Calculations on CdCaAsCl (P-6m2) with r2SCAN yield a calculated E_gap of 0.32 eV.

Calculations on the (11-20) surface of PtSeTe (P3m1) (5.9 Å film) with PBE (remark: doubtful) yield a DOS near EF (about ±0.2 eV) of 0.409 states/eV per atom.

With LDA, we obtain for a (100) thin film of CaPd2As2 (~9 Å thick, indexed on the ordered crystal's axes, outermost As replaced by Ge) a work function φ of 4.36 eV.

Calculations on a neutral In vacancy (site 1 of 2) in In2GaAlN4 (I-4) (under +1.5% of biaxial strain in the (001) plane, 32-atom cell, from the pure elements) with PBEsol yield a defect formation energy of 5.69 eV.

Calculations on L12 PtAu3 (Pm-3m) with PBEsol yield a unit cell dimension a of 4.037 Å, a calculated density of 19.84 g/cm^3, a mean NN distance of 2.855 Å and a shortest interatomic distance of 2.855 Å.

When bulk CdCl2 (R-3m) is measured, the band gap is 6.4 eV (single crystal, near-normal-incidence reflectance). Calculations on a sheet of CdCl2 (R-3m) (1 layer) with HSE06@PBE yield a calculated smallest direct gap of 5.279 eV.

Calculations on a neutral P-on-Al antisite (PAl) (3-fold site) in Al2NP (P3m1) (36-atom simulation cell, with respect to the elemental phases) with MACE-MPA-0 (machine-learned potential) yield a defect formation energy of 3.16 eV.

With PBE0@PBE, we obtain for a neutral Al-on-In antisite (site 2 of 2) in In2GaAlS6 (R3) (30-atom cell) (remark: doubtful) a calculated largest Eg near the Fermi energy of 2.698 eV and a calculated energy gap between occupied and unoccupied states of 2.698 eV.

Calculations on WHf2TiO8 (C222) with r2SCAN yield a calculated E_gap of 0.00 eV.

With MACE-MPA-0+D3(BJ) (machine-learned potential), we obtain for In substituting for Cd in NaCdSb (Pnma) (1 in 8) a substitutional energy of 0.25 eV.

With PBE, we obtain for the (11-20) facet of wurtzite indium(III) phosphide (P6_3mc) (film thickness 14.7 Å) a mean NN distance of 2.556 Å, a film thickness (nucleus to nucleus) of 13.02 Å and a shortest interatomic distance of 2.514 Å.

In the lab, CoFe (Pm-3m) shows an ordered moment of 3 μB (CuZn type, for Fe, ordered state). With PBE, we obtain for CoFe (Pm-3m) a DOS near EF (about ±0.2 eV) of 0.723 states/eV per atom, a ⟨vF⟩ of 3.470 10⁵ m/s, a spin polarization around the Fermi energy of -62.65 % and a largest single-site spin moment (m_max) of 2.723 Bohr magnetons.

With PBEsol, we obtain for the (001) surface of orthorhombic NiGe (Pnma) (5.7 Å film) a mean NN distance of 2.316 Å, a film thickness (nucleus to nucleus) of 4.455 Å and a shortest interatomic distance of 2.303 Å.

Calculations on NaBiSe2 (R3m) with PBEsol yield an atomic volume of 33.4 A^3/atom.

Calculations on the (010) facet of Na2LiN3O6 (Imm2) (film thickness 15.4 Å) with PBE+D4 (remark: doubtful: it includes the strain energy of another functional's geometry) yield an E_surf of 0.26 J/m^2.

With PET-OMat-S (machine-learned potential), we obtain for LaBi3Se4 (Pm-3m) an elastic constant C11 of 114.5 GPa, an elastic constant C12 of 10.82 GPa, an elastic constant C44 of -4.89 GPa and a Γ-point frequency of the computational cell's topmost phonon branch of 124.8 cm^-1.

With PBE, we obtain for the (0001) surface of ilmenite NiTiO3 (R-3) (9.2 Å film) an E_vac − E_VBM of 5.33 eV.

With r2SCAN, we obtain for hafnium germanate (Cmmm) an E_f of -2.80 eV per atom.

With LDA, we obtain for a neutral Ni vacancy (VNi) in trinickel silicide (Pm-3m) (supercell of 32 atoms) (remark: doubtful) a DOS near EF (about ±0.4 eV) of 0.562 states/eV per atom.

With r2SCAN, we obtain for a neutral Se vacancy (VSe) in hafnium silicon selenide (P4/nmm) (24-atom simulation cell, with respect to the elemental phases) (remark: doubtful: it includes the strain energy of another functional's geometry) a defect formation energy of 4.11 eV.

Calculations on a sheet of ScSbSe2Te (R3m) (3 layers) with PBE+D3(BJ) yield a mean NN distance of 2.795 Å, a vertical height h between the lowest and highest atoms of 25.95 Å and an average layer spacing d_avg of 9.612 Å.

Calculations on the (110) facet of CsKF2 (P4/mmm) (film thickness 11.4 Å) with r2SCAN yield an E_vac − E_VBM of 5.54 eV.

Calculations on a neutral Li vacancy (VLi) (11-fold site) in Li2Si (R-3m) (24-site supercell, μ_Si at the Si-rich limit) with r2SCAN+D3(BJ) (remark: doubtful: it includes the strain energy of another functional's geometry) yield a defect formation energy of 0.94 eV.

With RPBE, we obtain for the (010) facet of Fe2Co (Fmmm) (film thickness 9.9 Å) a calculated E_gap of 0.00 eV.